DFT results

[HSE06] ordered MgIn0.2Ga1.2Al0.6Te4 in C2, no. 5: calculated minimum direct energy gap = 2.00 eV, calculated Eg^SOC = 1.73 eV
[HSE06] Rb2CdO2 in Pbcn: calculated minimum direct energy gap = 2.77 eV
[HSE06] Al21NiLaNa2O35 in P-1, no. 2: calculated minimum direct energy gap = 4.99 eV
[HSE06] K2Ag8MnAl5F28 in P2/m: calculated minimum direct energy gap = 3.28 eV, calculated Eg^SOC = 3.22 eV
[r2SCAN] BiMgZnO2(AsO4) in P21/m: calculated minimum direct energy gap = 3.30 eV
[HSE06] Y3V4O12 in P21: calculated minimum direct energy gap = 1.02 eV
[HSE06] IrSr2O5 in R3, no. 146: calculated minimum direct energy gap = 2.08 eV
[HSE06] Hg2HfBr6 in P-1: calculated minimum direct energy gap = 3.28 eV, calculated Eg^SOC = 3.01 eV
[HSE06] La3TaSe3S4 in P63: calculated minimum direct energy gap = 2.02 eV
[HSE06] NaAc3CdO6 in R-3c: calculated minimum direct energy gap = 4.52 eV
[HSEsol] CaAg5BeAl5Te12 in C2: calculated minimum direct energy gap = 2.03 eV, D_calc = 5.22 g/cm³, signed distance to the hull of all other phases (positive above) = 64 meV/atom
[HSE06] GdCd7Zn8AsTe7Se8 in Cm: calculated minimum direct energy gap = 1.78 eV
[r2SCAN] Rb4Sr4BiV3O16 in P1: calculated minimum direct energy gap = 2.53 eV
[HSE06] Ba3AsCl3 in Pm-3m, no. 221: calculated minimum direct energy gap = 1.61 eV, calculated Eg^SOC = 1.57 eV
[r2SCANh] Sr4SiTeSe in I212121, no. 24: calculated minimum direct energy gap = 1.56 eV, D_calc = 4.25 g/cm³, signed distance to the hull of all other phases (positive above) = 75 meV/atom
[HSE06] magnesium hexafluorozirconate (MgZrF6) in Fm-3m, no. 225: calculated minimum direct energy gap = 9.15 eV
[HSE06] Al2Te2S in Imm2, no. 44: calculated minimum direct energy gap = 3.32 eV, calculated Eg^SOC = 2.94 eV
[HSE06] RbGa2Al5O2N6 in I-4m2: calculated minimum direct energy gap = 4.62 eV
[HSE06] W2IrScY2O12 in P21, no. 4: calculated minimum direct energy gap = 2.39 eV
[HSE06] CaAl2Si2-type Cd2BaAs2: calculated minimum direct energy gap = 0.98 eV [experiment: band gap 0.73 eV (powder, photoluminescence)]
[HSE06] Be2ZnN2 in R-3m, no. 166: calculated minimum direct energy gap = 2.88 eV
[HSE06+D3] germanium dioxide (GeO2) in P63/mmc, no. 194: calculated minimum direct energy gap = 3.18 eV, calculated Eg^SOC = 2.72 eV, D_calc = 5.44 g/cm³, signed distance to the hull of all other phases (positive above) = 853 meV/atom [experiment: GeO2 (argutite, P42/mnm): density 6.28 g/cm³ (from X-ray cell); GeO2 (rutile, P42/mnm): band gap 4.68 eV (10 K, optical absorption), optical gap 5.35 eV (direct-allowed transition)]
[HSE06] Bi4TiBa4 in P-43n, no. 218: calculated minimum direct energy gap = 1.36 eV, calculated Eg^SOC = 0.93 eV
[HSE06] AgLiNa2P2O7 in C2221, no. 20: calculated minimum direct energy gap = 4.99 eV
[r2SCANh] SmLaO3 in P-3m1, no. 164 (remark: 4f levels left out): calculated minimum direct energy gap = 5.19 eV
[HSE06] Pr3SbSe3 in I4132, no. 214 (remark: 4f levels left out): calculated minimum direct energy gap = 0.80 eV, calculated Eg^SOC = 0.62 eV
[r2SCAN] NiCo2Nb2TiSi3 in P3m1, no. 156: calculated minimum direct energy gap = 1.37 eV
[r2SCANh] AuTi2TaP6O24 in R3, no. 146: calculated minimum direct energy gap = 2.62 eV, calculated Eg^SOC = 2.66 eV, D_calc = 3.89 g/cm³, signed distance to the hull of all other phases (positive above) = 70 meV/atom
[HSE06] Al2BeSiN4 in I-42m, no. 121: calculated minimum direct energy gap = 4.69 eV, D_calc = 3.26 g/cm³, signed distance to the hull of all other phases (positive above) = 53 meV/atom
[HSEsol] Zr2PdZn11Ba12S28 in P1, no. 1: calculated minimum direct energy gap = 2.07 eV, calculated Eg^SOC = 2.02 eV, D_calc = 4.58 g/cm³, signed distance to the hull of all other phases (positive above) = 33 meV/atom
[HSE06] LuTlO2 in R-3m, no. 166: calculated minimum direct energy gap = 2.15 eV, calculated Eg^SOC = 1.79 eV
[HSE06] MgAgAs-type BiNiPr (remark: 4f levels left out): calculated minimum direct energy gap = 1.35 eV, calculated Eg^SOC = 0.36 eV